DFT results

Within the study of doping limits (r2SCAN, against HSE06's band edges), ThBa₂O₄ (Pbca) is found to have a p-type doping limit above the valence-band top of 0.85 eV.
Within r²SCAN, CuPt₂Fe (I4/mmm) is found to have a density of 15.46 g/cm³, an energy above competing phases of -60 meV/atom, a cohesive energy of 5.29 eV/atom and a states at Fermi level of 0.40 per eV per atom. In the lab, CuPt2Fe (tulameenite, P4/mmm) shows a density of 15.21 g/cm³.
Within r2SCAN+U, rock-salt MnO (Fm3̄m) is found to have a volume of 11.0 Å³ per atom. Experiment gives it a volume of 11.02 Å³/atom (diffraction).
β-SnSe (Cmcm) was studied in optB86b-vdW, where its formation energy equals -0.46 eV per atom. Measurements on SnSe (Cmcm) find a formation enthalpy of -94.5 kJ/mol (β, 298 K).
ZnCu₂SiTe₂S₂ (C2) was studied in HISS, where its calculated band gap by HISS equals 2.22 eV and its calculated excess of the least direct gap over the band gap by HISS equals 0.00 eV.
The (101̄) facet of SmSb₃Se₆ (P2₁/m) was studied in r2SCAN+rVV10, where its surface energy equals 0.35 J/m².
The (111) surface of TiCo7 (Fm-3m) was studied in RPBE, where its adsorption energy of C by RPBE equals 1.53 eV.
Within r2SCAN+rVV10, Bi₂Tl₄Cs (P4₂/mnm) is found to have a magnetic moment of 0.00 μB per atom.
Within the study of doping limits (r2SCAN, against HSE06's band edges), HfGe₂O₆ (P4₂/mnm) is found to have a p-type doping limit above the valence-band top of 0.89 eV and a n-type doping limit below the conduction-band bottom of 0.38 eV.
Within r2SCAN+rVV10, PtCoO₂ delafossite is found to have a volume of 10.1 Å³ per atom.
Within HSE06 with spin-orbit coupling, Sr9Sn3O2 (P-3m1) is found to have a calculated band gap of 0.22 eV.
Er3CuAl3Sn2 (P-62m) was studied in r²SCAN, where its volume equals 21.2 Å³ per atom.
wurtz-kesterite ZnCu₂SiS₄ was studied in r²SCAN, where its bulk modulus equals 86 GPa.
Zn₂Ni₂CaSr (Pmc2₁) was studied in r²SCAN, where its volume equals 19.4 Å³ per atom.
AlCa₃As₃ (Pnma) was studied in r2SCAN+rVV10, where its formation energy equals -1.27 eV per atom.
The (111) facet of NbGdNaKO₅ (P4/nmm) was studied in the study of adsorption in HSE06 (starting from r2SCAN's structures), where its adsorption energy of OH by HSE06 equals 1.18 eV.
The (0001) surface of Os (P63/mmc) was studied in r²SCAN, where its surface energy equals 3.22 J/m².
ZnMg₂Sb₂ (P3m1) was studied in r²SCAN, where its bulk modulus equals 49 GPa.
Within GGA-PBEsol, the (331) surface of C15 YIr2 (Fd-3m) is found to have a surface energy of 2.26 J/m².
The (213̄1) facet of Zr₆N (P3̄1m) was studied in r²SCAN, where its work function equals 3.55 eV.
Within r²SCAN, the (224̄3) facet of C40 NbSi₂ (P6₄22) is found to have a surface energy of 2.16 J/m².
Within r²SCAN, VCa₁₆Si₇O₃₂ (P1) (remark: the magnetic order is undecided) is found to have a magnetic moment of 0.02 μB per atom.
Within r²SCAN, Co₂FeTb₂ (Immm) (remark: 4f moments left out) is found to have a magnetic moment of 0.00 μB per atom.
Within r2SCAN+rVV10, VSe₅ (P1̄) is found to have a density of 5.01 g/cm³ and a cohesive energy of 3.47 eV/atom.
InBiTe (Pnma) was studied in r²SCAN, where its electronic permittivity by r2SCAN equals 13.32.
LiNbO3-type SnZnO₃ (R3c) was studied in HSE06, where its complexity factor of the electrons in HSE06 equals 1, its electron mass in HSE06, in the lightest direction equals 0.24 mₑ, its electron mass in HSE06, in the heaviest direction equals 0.24 mₑ, its assured complexity factor of the electrons in HSE06 equals 1, its assured density-of-states mass of the electrons in HSE06 equals 0.24 mₑ and its least vertical distance from the electrons' band to the next, near its edge, in HSE06, up to 5 eV equals 4.53 eV.
Within r2SCAN+rVV10, TiScSb (P4/nmm) is found to have an elongation of the equilibrium shape of 1, a flatness of the equilibrium shape of 1.206, a share of the equilibrium shape on its main form of face of 48 %, a mean surface energy of the equilibrium shape of 1.35 J/m², a formation energy of a 5 nm particle of -0.603 eV per atom and a sphericity of the equilibrium shape of 0.92.
Rh₂BaGe₄S₆ (Pbca) was studied in r²SCAN, where its magnetic moment equals 0.00 μB per atom.
MgNaBO₃ (C2/m) was studied in r²SCAN, where its density equals 2.97 g/cm³ and its cohesive energy equals 5.54 eV/atom.
Within r2SCAN+rVV10, SnGaSr₂N (P2₁/m) is found to have a formation energy of -0.81 eV per atom.
Within r²SCAN, Al₄CaSrO₈ (P2₁) is found to have a volume of 13.3 Å³ per atom.
Within r²SCAN, Bi₂FeHf₄ (I4/mcm) is found to have a shear modulus of 51 GPa and a Young's modulus of 128 GPa.